Computed values

4H-Ge, under uniaxial strain of -2.4% in the [11-20] direction, other dimensions fixed by HSE06 (remark: without LO-TO splitting) => highest-frequency Γ mode without LO–TO splitting 311 cm⁻¹ [experimental value: Ge (Fd-3m): highest zone-centre phonon 300 cm⁻¹ (at room temperature, by Raman spectroscopy, on intrinsic Ge)]
Sr2HgO3 [R-3m], cell parameters taken from Ba2HgO3 by r²SCAN => average nearest-neighbour interatomic distance 2.363 Å, average distance from the Sr site to its 6 nearest neighbors 2.726 Å